Within MACE-MPA-0 (machine-learned potential), Sr2PbZrO6 in P4/mmm is found to have a volume per atom of 15.2 Å³ per atom.

Within PET-MAD-S 1.6 (machine-learned potential), simple cubic Sb is found to have a volume per atom of 29.3 Å³ per atom. When it is measured, the volume is 31.55 Å³/atom (diffraction).

Within GGA-PBE, L10 AuAg in P4/mmm (+1.5% uniaxial strain along [100]) is found to have a volume per atom of 17.9 Å³ per atom.

Within AM05, LuYO3 in P3m1 (+1% strain applied along the [11-20] axis) is found to have a volume per atom of 12.8 Å³ per atom.

ordered Si0.5Sn0.5 in R3m (ε_biax = -1% in the (0001) plane) was studied in PET-OMat-S (machine-learned potential), where its volume per atom equals 27.4 Å³ per atom.

Within PBE+D3(BJ), CaMgAsI in Pmm2 is found to have a volume per atom of 35.9 Å³ per atom.

Within r²SCAN, Ga4C in P-43m (P = 8 GPa) is found to have a volume per atom of 14.5 Å³ per atom.

GeSi2O6 in C2 (ε_biax = +1.2% in the (010) plane) was studied in PET-OMAD-S (machine-learned potential), where its volume per atom equals 13.4 Å³ per atom.